Computed values

Tl5CrO4 (Pmmn, orthorhombic)
functional: PBE+U
unit-cell edge length a: 7.333 Å
lattice parameter b: 7.537 Å
lattice constant c: 9.380 Å

CsCu3S2 (C2/m)
functional: PET-OMat-S (machine-learned potential)
remark: without LO-TO splitting
highest phonon wavenumber at q = 0 (without LO–TO splitting): 312 cm-1

W2NbAl9 (P-1)
functional: MACE-MPA-0 (machine-learned potential)
remark: doubtful
average volume per atom: 15 Å³ per atom

Pb2SSe (P3m1, trigonal)
functional: PBEsol
remark: without LO-TO splitting
highest phonon wavenumber at q = 0 (without LO–TO splitting): 192 cm-1

TiSiC2 (P3m1, trigonal)
functional: AM05
calculated band gap: 0.8 eV

La2HfN2Se2 (P-6m2)
functional: MACE-MPA-0 (machine-learned potential)
average volume per atom: 21 Å³ per atom

FeSi-type RuGe, +1.5% (001) biaxial strain
functional: MACE-MPA-0+D3(BJ) (machine-learned potential)
strain energy: 5.320 meV per atom
direction-averaged in-plane stress σip (positive for tension): 3.913 GPa

K2MgCrF6 (I4/mmm, tetragonal)
functional: LDA+U
calculated band gap: 2.6 eV

Pb2SnO3 (P21/m, monoclinic), -3.6% axial strain in the [100] direction
functional: rev-vdW-DF2
calculated lowest direct bandgap: 1.900 eV

Ti2NbN3 (P-3m1, trigonal), +2.4% biaxial strain parallel to (0001), zero out-of-plane strain
functional: PBEsol
mean nearest-neighbour distance: 2.152 Å
shortest N nearest-neighbour distance: 2.137 Å
longest N bond length in the first coordination shell: 2.210 Å

I-AuBr (I41/amd), +3.6% shear strain between [001] and [100]
functional: WC
calculated band gap: 1.6 eV

SnGeSi4 (Imm2)
functional: GFN1-xTB (tight binding)
average volume per atom: 24 Å³ per atom

NbMo (Cmmm, orthorhombic), +3% biaxial strain parallel to (100), zero out-of-plane strain
functional: PET-OMat-S (machine-learned potential)
remark: without LO-TO splitting
highest phonon wavenumber at q = 0 (without LO–TO splitting): 193 cm-1

GeSiO4 (C2221, orthorhombic)
functional: PBE
remark: doubtful: it includes the strain energy of another functional's geometry
ΔEf: -2.1 eV atom⁻¹

Ta3SbO10 (P4mm, tetragonal)
functional: PBE
average volume per atom: 19 Å³ per atom

Co2PdPtCu4 (P4mm), at 15 GPa
functional: LAK
electronic DOS in a window of about ±0.2 eV centered on the Fermi energy: 0.474 states/eV per atom
near-EF spin polarization: -40.29 %
maximum local spin moment: 2.049 Bohr magnetons

HfRhGe (P-62m, hexagonal), -1% axial strain in the [0001] direction
functional: r2SCAN
mean transverse strain ε_trans: 0.399 %

dyscrasite (Ag3Sb) (Pmm2, orthorhombic), +2% (100) biaxial strain
functional: PW91
electronic DOS in a window of about ±0.2 eV centered on the Fermi energy: 0.320 states/eV per atom

GaIn3N4 (P-43m, cubic)
functional: PBEsol
remark: doubtful
empirical Vickers hardness estimate: 9.081 GPa
longitudinal sound velocity vl (polycrystalline): 5.768 km/s
transverse wave speed cT in a polycrystalline solid: 2.977 km/s
elastic Debye temperature θD: 408.1 K

beta-NiZn (Pm-3m, cubic)
functional: PBEsol
remark: doubtful: it includes the strain energy of another functional's geometry
ΔEf: -0.2 eV atom⁻¹

VPtTe4 (P2/m), +3% biaxial strain in the (100) plane
functional: PBE+D3(BJ)
longest Te bond length in the first coordination shell: 2.748 Å
(100) out-of-plane strain: -3.384 %

HfSnSi2O8 (I-4, tetragonal)
functional: PBEsol
average volume per atom: 10 Å³ per atom

SnWO5 (Pm, monoclinic), +1.6% (001) biaxial strain
functional: HSE06
calculated band gap: 1.7 eV

wurtzite CdO
functional: B3LYP
calculated lowest direct bandgap: 1.243 eV
experimental value: CdO (Fm-3m): smallest direct gap 2.26 eV (polycrystal, optical, degenerate n-type, annealed at 900 C, Burstein-shifted, photocurrent spectroscopy)

Ba2ZrTiO6 (Pmm2, orthorhombic), -0.75% axial strain in the [001] direction
functional: r2SCAN
remark: doubtful
direction-averaged hole mass mh (harmonic mean): 1.319 m_0

BAl3PSbAs2 (Amm2, orthorhombic)
functional: PBE
ΔEf: -0.2 eV atom⁻¹

HfPt5 (F-43m, cubic), P = 10 GPa
functional: r2SCAN+rVV10
electronic DOS in a window of about ±0.2 eV centered on the Fermi energy: 0.477 states/eV per atom

TiGeO4 (F-43m, cubic), P = 6 GPa
functional: BLYP
calculated band gap: 4.5 eV

Ba2SrTi2SnO9 (Cmmm, orthorhombic)
functional: vdW-DF
average volume per atom: 14 Å³ per atom

CaMg2Sb2 (P-3m1, trigonal), +0.5% axial strain in the [11-20] direction
functional: PBE
lowest optical phonon frequency at Γ (imaginary shown as negative): 74.56 cm-1
⟨ε∞⟩: 10.69
directionally averaged long-wavelength refractive index: 3.269

Rh5B4 (P63/mmc, hexagonal), P = 20 GPa
functional: r2SCAN
average volume per atom: 10 Å³ per atom
experimental value: Rh5B4 (P63/mmc) at ambient pressure: volume 10.72 Å³/atom (diffraction)

HfVN2 (P-6m2, hexagonal), +2.4% (0001) biaxial strain
functional: PET-OMat-S (machine-learned potential)
average volume per atom: 10 Å³ per atom